Simulation summary

Q: What does PBE+D3(BJ) give for CdZn5Se6 (space group Amm2)?
A: The calculated Eg is 0.45 eV.
As measured, CdZn5Se6 (alloy, F-43m) has a band gap of 2.43 eV (295 K, free-exciton photoluminescence).

Task: estimate the MACE-MPA-0 (machine-learned potential) result for Co4MgO5 (space group R3m).
Answer: wavenumber of the lowest-lying optical phonon at the Brillouin zone centre (negative if imaginary) 62.39 cm^-1

Q: What does BLYP give for a freestanding sheet of PPbSe3?
A: The ΔEf is -0.36 eV/atom.

Q: What does HSE06@PBE give for ordered MoS0.5Se1.5 (space group P-6m2) ((0001)-plane biaxial strain: -1.5%)?
A: The calculated Eg is 0.88 eV.